Calculated properties

compound & space group & system & functional & remark & result & measured \\
\hline
Hf$_{2}$Si$_{3}$Ge$_{5}$ & R3m & - & DFT (PBE) & - & density 5.488 g/cm3; mean NN distance 2.481 Å; length of lattice vector a 4.019 Å; cell parameter along the c axis 52.19 Å; average nearest-neighbor distance at the 4-coordinate Hf site 2.626 Å & - \\
CaCu5-type LaNi5 & P6/mmm & - & DFT (PBEsol) & - & density 8.751 g/cm3; mean NN distance 2.490 Å; length of lattice vector a 4.914 Å; cell parameter along the c axis 3.923 Å; mean first-shell distance ⟨R⟩ for the Ni site 2.433 Å & density = 8.3 g/cm³, a = 5.013, c = 3.986 Å (CaCu5 type, 298 K, X-ray diffraction) \\
Li$_{8}$HfO$_{6}$ & R$\bar{3}$ & - & DFT (PBEsol) & - & density 4.181 g/cm3; mean NN distance 1.926 Å; length of lattice vector a 5.441 Å; cell parameter along the c axis 15.33 Å; average nearest-neighbor distance at the 6-coordinate Hf site 2.093 Å & - \\
SnZnO2 & P4/nmm & - & rev-vdW-DF2 & - & density 5.936 g/cm3; mean NN distance 2.079 Å; length of lattice vector a 3.887 Å; cell parameter along the c axis 8.003 Å; average nearest-neighbor distance at the 4-coordinate Zn site 2.020 Å & - \\
NaCl-type YS & - & - & DFT (PBE) & - & density 4.760 g/cm3; mean NN distance 2.763 Å; length of lattice vector a 5.527 Å; average nearest-neighbor distance at the 6-coordinate Y site 2.763 Å & density = 4.92 g/cm³ (cubic), a = 5.496 Å (cubic) \\
ZrSi$_{3}$Ge$_{4}$ & Cm & - & r2SCAN meta-GGA & - & density 5.168 g/cm3; mean NN distance 2.448 Å; length of lattice vector a 13.82 Å; lattice parameter b 3.853 Å; cell parameter along the c axis 5.623 Å; β angle of the conventional unit cell 90.11 degrees & - \\
rock-salt YSe & - & +1.2% biaxial strain parallel to (001) & r2SCAN meta-GGA & - & density 5.718 g/cm3; mean NN distance 2.870 Å; minimum distance from Y to its nearest neighbors 2.870 Å; largest Y–ligand distance in the first coordination shell 2.914 Å; ε$_{zz}$ (z normal to the (001) plane) -0.323 % & - \\
PtAl$_{2}$ & I4/mmm & - & DFT (PBE) & - & density 8.989 g/cm3; mean NN distance 2.600 Å; length of lattice vector a 3.412 Å; cell parameter along the c axis 7.904 Å; average nearest-neighbor distance at the 8-coordinate Pt site 2.717 Å & PtAl2 (Fm-3m): density = 7.963 g/cm³ (X-ray) \\
Al2SiO5 & C2/c & - & DFT (PBE) & - & density 3.855 g/cm3; mean NN distance 1.798 Å; length of lattice vector a 9.510 Å; lattice parameter b 4.722 Å; cell parameter along the c axis 6.709 Å; β angle of the conventional unit cell 112.1 degrees & Al2SiO5 (andalusite, Pnnm): density = 3.2 g/cm³ \\
Cd4SSe3 & Pmm2 & - & rev-vdW-DF2 & - & density 6.115 g/cm3; mean NN distance 2.740 Å; length of lattice vector a 3.875 Å; lattice parameter b 3.928 Å; cell parameter along the c axis 12.82 Å; average nearest-neighbor distance at the 5-coordinate Cd site 2.781 Å & - \\
In3AlN4 & Cm & - & DFT (PBEsol) & - & density 6.314 g/cm3; mean NN distance 2.019 Å; length of lattice vector a 12.56 Å; lattice parameter b 3.413 Å; cell parameter along the c axis 5.930 Å; β angle of the conventional unit cell 117.9 degrees & - \\
AgScS$_{2}$ & R3m & - & DFT (PBE) & - & density 4.264 g/cm3; mean NN distance 2.519 Å; length of lattice vector a 3.766 Å; cell parameter along the c axis 20.63 Å; average nearest-neighbor distance at the 6-coordinate Sc site 2.604 Å & - \\
Cu$_{2}$TaNbO$_{6}$ & R3 & - & DFT (PBE) & - & density 7.300 g/cm3; mean NN distance 2.006 Å; length of lattice vector a 5.222 Å; cell parameter along the c axis 14.36 Å; average nearest-neighbor distance at the 6-coordinate Cu site 2.448 Å & - \\
ZrTiSe4 & Pmmn & - & r2SCAN meta-GGA & - & density 4.719 g/cm3; mean NN distance 2.548 Å; length of lattice vector a 3.697 Å; lattice parameter b 5.229 Å; cell parameter along the c axis 16.57 Å; average nearest-neighbor distance at the 2-coordinate Se site 2.579 Å & - \\
BaHg3 & Pm-3m & - & DFT (PBEsol) & - & density 10.50 g/cm3; mean NN distance 3.458 Å; length of lattice vector a 4.890 Å; average nearest-neighbor distance at the 12-coordinate Ba site 3.458 Å & - \\
ScTaCl$_{8}$ & P2 & - & PBE+D3(BJ) & - & density 3.203 g/cm3; mean NN distance 2.342 Å; length of lattice vector a 6.120 Å; lattice parameter b 7.270 Å; cell parameter along the c axis 6.223 Å; β angle of the conventional unit cell 107.5 degrees & - \\
InGaSe3 & R32 & - & DFT (PBEsol) & - & density 6.010 g/cm3; mean NN distance 2.610 Å; length of lattice vector a 6.704 Å; cell parameter along the c axis 17.95 Å & - \\
K$_{2}$RbScCl$_{6}$ & Fm$\bar{3}$m & - & r2SCAN meta-GGA & - & density 2.082 g/cm3; mean NN distance 2.822 Å; length of lattice vector a 11.04 Å; average nearest-neighbor distance at the 6-coordinate Sc site 2.479 Å & - \\
SrPbSn$_{2}$O$_{6}$ & P4/mmm & - & DFT (PBEsol) & - & density 7.738 g/cm3; mean NN distance 2.200 Å; length of lattice vector a 4.070 Å; cell parameter along the c axis 8.140 Å; average nearest-neighbor distance at the 12-coordinate Sr site 2.860 Å & - \\
chalcopyrite CuGaS$_{2}$ & - & - & DFT (PBE) & - & density 4.213 g/cm3; mean NN distance 2.324 Å; length of lattice vector a 5.395 Å; cell parameter along the c axis 10.69 Å; average nearest-neighbor distance at the 4-coordinate S site 2.329 Å & density = 4.2 g/cm³ (gallite), a = 5.347, c = 10.474 Å (diffraction) \\
NaLiMn$_{2}$S$_{4}$ & Pm & - & DFT (PBE) & - & density 2.528 g/cm3; mean NN distance 2.307 Å; length of lattice vector a 6.612 Å; lattice parameter b 3.888 Å; cell parameter along the c axis 6.848 Å; β angle of the conventional unit cell 90.75 degrees & - \\
B2 AlRu & Pm-3m & - & DFT (PBE) & - & density 7.845 g/cm3; mean NN distance 2.601 Å; length of lattice vector a 3.004 Å; average nearest-neighbor distance at the 8-coordinate Ru site 2.601 Å & density = 7.87 g/cm³ (CsCl type (B2), theoretical density), a = 2.992 Å (quoted from Fleischer et al.) \\
CaZn2O3 & P3m1 & - & DFT (PBE) & - & density 4.278 g/cm3; mean NN distance 2.030 Å; length of lattice vector a 3.451 Å; cell parameter along the c axis 16.47 Å; average nearest-neighbor distance at the 4-coordinate Ca site 2.193 Å & - \\
C15 NbCo2 & Fd-3m & +2% biaxial strain in the (001) plane & DFT (PBE) & - & density 9.040 g/cm3; mean NN distance 2.503 Å; minimum distance from Nb to its nearest neighbors 2.754 Å; largest Nb–ligand distance in the first coordination shell 2.931 Å; ε$_{zz}$ (z normal to the (001) plane) -1.823 % & - \\
Hg3SSe2 & P-3m1 & - & r2SCAN meta-GGA & - & density 9.572 g/cm3; mean NN distance 2.827 Å; length of lattice vector a 4.011 Å; cell parameter along the c axis 9.860 Å; average nearest-neighbor distance at the 6-coordinate Hg site 2.840 Å & - \\
Co$_{2}$P & Fm$\bar{3}$m & +0.75% biaxial strain parallel to (001) & DFT (PBEsol) & - & density 7.394 g/cm3; mean NN distance 2.214 Å; minimum distance from P to its nearest neighbors 2.214 Å; largest P–ligand distance in the first coordination shell 2.214 Å; ε$_{zz}$ (z normal to the (001) plane) -0.428 % & unstrained Co2P (Pnma): density = 7.55 g/cm³ (X-ray) \\
Zn & I-43d & - & r2SCAN meta-GGA & doubtful & density 7.106 g/cm3 & Zn (hcp, P63/mmc): density = 7.14 g/cm³ (293 K) \\
PbFeZr$_{2}$O$_{6}$ & P4/mmm & - & DFT (PBEsol) & - & density 6.529 g/cm3; mean NN distance 2.202 Å; length of lattice vector a 4.102 Å; cell parameter along the c axis 8.185 Å; average nearest-neighbor distance at the 12-coordinate Fe site 2.851 Å & - \\
PbMoSe$_{4}$ & P3m1 & - & rev-vdW-DF2 & - & density 7.298 g/cm3; mean NN distance 2.748 Å; length of lattice vector a 3.524 Å; cell parameter along the c axis 13.10 Å; average nearest-neighbor distance at the 6-coordinate Pb site 2.908 Å & - \\
Pd$_{3}$Hg & Pm$\bar{3}$m & - & DFT (PBEsol) & - & density 13.73 g/cm3; mean NN distance 2.811 Å; length of lattice vector a 3.976 Å; average nearest-neighbor distance at the 12-coordinate Pd site 2.811 Å & - \\
HgBe2SeTe2 & I-4m2 & - & DFT (PBE) & - & density 6.143 g/cm3; mean NN distance 2.467 Å; length of lattice vector a 4.072 Å; cell parameter along the c axis 18.02 Å; average nearest-neighbor distance at the 4-coordinate Be site 2.406 Å & - \\
WCs$_2$Br$_3$I$_3$ & R3m & - & DFT (PBEsol) & - & density 5.385 g/cm3; mean NN distance 2.887 Å; length of lattice vector a 7.796 Å; cell parameter along the c axis 18.81 Å; average nearest-neighbor distance at the 6-coordinate W site 2.624 Å & - \\